1. InGa3Se3S (P3m1), +1.5% biaxial strain in the (0001) plane: PBE0@PBE calculated smallest direct gap 1.668 eV
2. marcasite FeS2 (Pnnm), -2% biaxial strain in the (001) plane: GW (G0W0 from PBE) calculated smallest direct gap 1.078 eV
3. lanthanum scandate (LaScO3) (P3m1): GW (G0W0 from PBE) calculated smallest direct gap 5.587 eV; vs experiment: LaScO3 (Pnma): band gap 6.0 eV (onset of optical conductivity)
4. Cu2GaAlO4 (P-3m1): RPBE calculated smallest direct gap 2.213 eV